Computed values

MACE-MPA-0 (machine-learned potential) predicts that ordered In$_{0.5}$Ga$_{0.5}$Te (space group P4/mmm, No. 123) has a bulk modulus K of 44 GPa.
PBEsol predicts that Os1 Zr1 (space group Pm-3m, No. 221) has a bulk modulus K of 225 GPa.
LDA gives Ni1 Si1 Ti1 (space group F-43m, No. 216) a bulk modulus K of 183 GPa.
LDA predicts that Ag1 Cu2 Ni1 (space group P4/mmm, No. 123) has a bulk modulus K of 185 GPa.
PBEsol predicts that Co4 Hf1 Sc1 Si4 (space group Cmmm, No. 65) has a bulk modulus K of 189 GPa.
PBEsol predicts that gray tin (Sn) (-1% biaxial strain in the (001) plane) has a bulk modulus K of 45 GPa. As measured, unstrained Sn (α (diamond cubic), Fd-3m) has a bulk modulus of 42.6 GPa.
PBE gives Al1 As3 B2 (space group I-4m2, No. 119) a bulk modulus K of 99 GPa.
PBEsol gives Ta3Nb (space group Fm-3m) a bulk modulus K of 204 GPa.
PBEsol gives AlB2-type TiB$_{2}$ (space group P6/mmm, No. 191) a bulk modulus K of 266 GPa. In experiments on it, the bulk modulus is 251 GPa (298 K, adiabatic).
PET-OMAD-S (machine-learned potential) predicts that ordered K$_{0.25}$Na$_{0.75}$H (space group Pm-3m, No. 221) has a bulk modulus K of 19 GPa.
LDA gives MgZnSe2 (space group P3m1) a bulk modulus K of 60 GPa.
PBEsol gives Cu2 Ta1 Ti1 (space group Pmmm, No. 47) a bulk modulus K of 167 GPa.
PBEsol gives rock-salt RbF (space group Fm-3m) a bulk modulus K of 30 GPa. Experimentally, it has a bulk modulus of 26.65 GPa (rock salt, 295 K, isothermal, from single-crystal constants, ultrasonic pulse).
PBEsol gives wurtzite AlN (space group P63mc) (at 4.5 GPa) a bulk modulus K of 219 GPa. In experiments on AlN (wurtzite, P63mc), the bulk modulus is 208 GPa (powder, high-pressure XRD).
PET-OMAD-S (machine-learned potential) predicts that wurtzite BP (space group P63mc) (at 4 GPa) has a bulk modulus K of 180 GPa. In the lab, BP (F-43m) at ambient pressure shows a bulk modulus of 175 GPa (polycrystal, 298 K).
PET-OMAD-S (machine-learned potential) predicts that ordered Zr$_{0.25}$Ti$_{0.75}$O$_{2}$ (space group C222, No. 21) has a bulk modulus K of 184 GPa.
PET-OMAD-S (machine-learned potential) predicts that cubic KTaO$_{3}$ (at 6 GPa) has a bulk modulus K of 218 GPa. Experiment gives KTaO3 (Pm-3m) at ambient pressure a bulk modulus of 230 GPa.
PBEsol predicts that AlBN2 (space group P3m1) (+2.4% biaxial strain in the (10-10) plane) has a bulk modulus K of 217 GPa.
PBEsol predicts that Al1 Nb1 Ru2 (space group P4/mmm, No. 123) has a bulk modulus K of 239 GPa.
PET-OMAD-S (machine-learned potential) gives C54 TiSi$_{2}$ (at 8 GPa) a bulk modulus K of 174 GPa. As measured, TiSi2 (Fddd) at ambient pressure has a bulk modulus of 148.9 GPa (single crystal, Hill average of Nakamura's measured elastic constants).
r²SCAN predicts that NiAs-type PtSb (space group P6$_{3}$/mmc, No. 194) has a bulk modulus K of 138 GPa.
Stillinger-Weber (force field) predicts that ordered Hg$_{0.5}$Zn$_{0.5}$S$_{0.5}$Se$_{0.5}$ (space group P3m1, No. 156) has a bulk modulus K of 68 GPa.
PET-OMAD-S (machine-learned potential) gives cassiterite (SnO$_{2}$) a bulk modulus K of 182 GPa. As measured, it has a bulk modulus of 212.3 GPa (adiabatic).
PBEsol predicts that Al1 Co2 Mo1 (space group P4/mmm, No. 123) has a bulk modulus K of 236 GPa.
r²SCAN gives Al2 Cu1 Ti1 (space group P4/mmm, No. 123) a bulk modulus K of 127 GPa.
r²SCAN predicts that β-tin Si (space group I4$_{1}$/amd, No. 141) has a bulk modulus K of 112 GPa. Experimentally, Si (Fd-3m) has a bulk modulus of 99.2 GPa.
PET-OMAD-S (machine-learned potential) predicts that Al3 Cu1 (space group Pm-3m, No. 221) has a bulk modulus K of 85 GPa.
PBEsol predicts that Pt2Ga3 (space group P-3m1) has a bulk modulus K of 153 GPa.
PBEsol predicts that B4 Co6 Lu1 Y1 (space group P6/mmm, No. 191) has a bulk modulus K of 230 GPa.
PBEsol predicts that rhombohedral GeTe (-1.2% biaxial strain in the (0001) plane) has a bulk modulus K of 46 GPa. When unstrained GeTe (R3m) is measured, the bulk modulus is 49.9 GPa.
PET-OMAD-S (machine-learned potential) predicts that Ba2HfO4 (space group I4/mmm) has a bulk modulus K of 114 GPa.
PBEsol gives As1 Pt1 Y1 (space group F-43m, No. 216) a bulk modulus K of 114 GPa.